Calculations on Ag4GePbS6 [Cm] (at 8 GPa) with PET-OMAD-S (machine-learned potential) yield a volume of 17.7 Å³ per atom.

With rev-vdW-DF2, we obtain for AsSe [P21/c] a computed smallest direct gap of 1.092 eV.

Calculations on O5Ta2 [P-1] with HSE06+D3 yield a computed band gap of 4.66 eV. As measured, O5Ta2 (Amm2) has a band gap of 4.0 eV (powder, diffuse reflectance).

Calculations on LaO6Sr2Ta [R-3] with mBJ yield a computed smallest direct gap of 5.213 eV.